{"compound": "Na2MoO4", "space_group": "Fd-3m", "method": "PBEsol, harmonic", "softest optical mode frequency at q = 0 in GGA-PBEsol (negative if unstable) [cm^-1]": 113, "highest Γ-point phonon frequency without LO-TO splitting (PBEsol) [cm^-1]": 896, "minimum phonon wavenumber over wave vectors that double the unit cell (DFT-PBEsol, negative when imaginary) [cm^-1]": 72, "GGA-PBEsol frequency of the leading phonon instability (negative, 0 if absent) [cm^-1]": 0, "highest phonon frequency calculated with PBEsol [cm^-1]": 904, "average phonon wavenumber in GGA-PBEsol [cm^-1]": 337, "experiment": "highest zone-centre phonon 888 cm⁻¹ (cubic spinel, powder, 300 K, Raman spectroscopy)"}